1. Sr₂PbMnO₆ in P3̄m1, #164: PBEsol (remark: not the ground state) effective mass of electrons 0.52 m0
2. PbSiS₄ in P4̄m2, #115: PBE+D3(BJ) (remark: doubtful) directionally averaged hole effective mass (harmonic mean) 1.179 m0
3. CSi₉ in R3m, #160: SCAN density of states within about 0.2 eV of the Fermi energy 0.029 states/eV per atom
4. ZrTe2, sheet: rSCAN work function φ 4.98 eV
5. AgBiPI in R3m, #160: r2SCAN (remark: without LO-TO splitting) ω_max(Γ) 256 cm⁻¹
6. alpha-LiAlO2 in R-3m, +1.6% uniaxial strain along [1-100]: vdW-DF-C09 volume per atom 8.3 Å^3/atom; vs measured: unstrained LiAlO2 (P41212): volume = 10.52 Å³/atom (diffraction)
7. CuInTe₂ in P4/mmm, #123: PBE+D3 volume per atom 25.5 Å^3/atom; vs measured: CuInTe2 (I-42d): volume = 29.33 Å³/atom (diffraction)
8. 2H-Ag, biaxially strained by +1.5% in the (0001) plane: LDA density of states within about 0.2 eV of the Fermi energy 0.297 states/eV per atom, average electron speed at the Fermi level 13.04 10⁵ m/s
9. Co₆GeSi₂ in P6̄2m, #189, cell parameters taken from Pd₆GeSi₂: PBE magnetic moment 0.72 μB per atom
10. MgZnSn₂O₆ in R3, #146, biaxially strained by +3% in the (112̄0) plane: rigid-ion Morse (force field) volume per atom 11.8 Å^3/atom
11. bcc Pt: MS2 calculated bandgap energy 0.00 eV; vs measured: Pt (phase not stated): band gap = 0 eV (a metal, no gap)
12. YCo₄Si in P6̄m2, #187: PBE+D2 (remark: doubtful: it includes the strain energy of another functional's geometry) ΔEf -0.33 eV per atom
13. ordered Ge₀.₇₅Sn₀.₂₅ in P4̄m2, #115, -2.4% [110] uniaxial strain: PBE a-axis lattice constant 4.196 Å, length of lattice vector c 6.053 Å, calculated density 5.247 g/cc, average nearest-neighbor distance 2.558 Å, shortest bond length from Ge to its first coordination sphere 2.528 Å, longest center-to-vertex distance in the Ge coordination polyhedron 2.648 Å
14. L12 ScGa3 in Pm-3m: revPBE density of states within about 0.2 eV of the Fermi energy 0.465 states/eV per atom, average electron speed at the Fermi level 5.945 10⁵ m/s
15. SnMoS₄ in P6̄m2, #187, biaxially strained by +2% in the (0001) plane: PBE+D3(BJ) strain-induced change in total energy 10.60 meV atom⁻¹, average in-plane stress (σxx + σyy)/2 (tensile > 0) 4.323 GPa
16. Ca₂CdZnSe₄ in P4/mmm, #123: SevenNet-l3i5 (machine-learned potential) elastic constant C44 22.47 GPa, VRH Poisson's ratio 0.290, isotropic aggregate VP 4.293 km s⁻¹, shear sound speed (polycrystalline) 2.334 km s⁻¹, elastic Debye temperature θD 267.1 K
17. In5GaAs6 in Pm, +1.5% biaxial strain in the (010) plane: PBE a-axis lattice constant 7.599 Å, lattice parameter b 4.275 Å, length of lattice vector c 10.74 Å, calculated density 5.203 g/cc, average nearest-neighbor distance 2.632 Å, shortest bond length from Ga to its first coordination sphere 2.541 Å
18. CsNbF₆ in R3̄, #148, -1.5% [0001] uniaxial strain: optB88-vdW volume per atom 17.3 Å^3/atom; vs measured: unstrained CsNbF6 (R-3): volume = 18.22 Å³/atom (diffraction)
19. In₃PAs₂ in P3m1, #156: PBE volume per atom 28.6 Å^3/atom
20. PbCaZr₂O₆ in P4/mmm, #123: r2SCAN effective mass of electrons 0.70 m0
21. Ba₂PbSn₃O₉ in P4/mmm, #123, uniaxially strained by +3% along [100], zero transverse strain: PBE calculated min. direct gap 0.929 eV
22. ordered Ta₀.₇₅Nb₀.₂₅Ni₂ in P3m1, #156, [0001], [11̄00] shear strain component = +4.5%: AM05 calculated bandgap energy 0.00 eV
23. wurtzite InSb in P6₃mc, #186, biaxially strained by -1% in the (101̄0) plane: PBE (remark: without LO-TO splitting) ω_max(Γ) 170 cm⁻¹; vs measured: unstrained InSb (zinc blende, F-43m): highest zone-centre phonon = 180 cm⁻¹ (Raman spectroscopy)
24. CdIn2Se4 in P-42m, +6.75% shear strain between [110] and [001]: PBEsol calculated bandgap energy 0.70 eV; vs measured: unstrained CdIn2Se4 (P-42m): band gap = 1.55 eV (photocurrent spectral response in a photoelectrochemical cell)
25. In₂Ga₂P₃As in R3m, #160, -3% [0001] uniaxial strain: GFN1-xTB (tight binding) volume per atom 24.1 Å^3/atom
26. RbLaSi₄ in Pmmm, #47: PET-OMat-S (machine-learned potential) min. optical phonon freq. at Γ (imag. as negative) 59.04 cm⁻¹
27. CoCuRh4O8 in F-43m: PBEsol a-axis lattice constant 8.448 Å, calculated density 7.295 g/cc, average nearest-neighbor distance 1.983 Å, shortest bond length from Co to its first coordination sphere 1.940 Å, longest center-to-vertex distance in the Co coordination polyhedron 1.940 Å
28. Nb₂W₃C₂N₃ in P6̄m2, #187, biaxially strained by +2% in the (0001) plane: r2SCAN (remark: doubtful) strain-induced change in total energy 20.44 meV atom⁻¹
29. ZnO in F-43m, -1.5% biaxial strain in the (111) plane: LDA effective mass of electrons 0.13 m0; vs measured: unstrained ZnO (P63mc): electron mass = 0.3 m_e
30. Nb₂Mo₂S₅Se₃, 2D sheet: GFN1-xTB (tight binding) density of states within about 0.2 eV of the Fermi energy 0.789 states/eV per atom
31. Cd₂ZnCl₆ in P3̄m1, #164, uniaxially strained by +4.5% along [112̄0], zero transverse strain: PBE (remark: doubtful) directionally averaged hole effective mass (harmonic mean) 1.925 m0
32. TiNiAl₂ in Fm3̄m, #225: PET-OMat-S (machine-learned potential) bulk modulus 115 GPa